Calculated properties

formula & space group & system & lab value & functional & volume [Å³/atom] \\
\hline
Na₂HgO₂ & I4/mmm & +2.4% (001) biaxial strain & unstrained Na2HgO2 (I4/mmm): volume 15.49 Å³/atom (diffraction) & PET-OMat-S (machine-learned potential) & 16.8 \\
Zn₂PBr & R3m & - & - & DFT (LDA) & 22.2 \\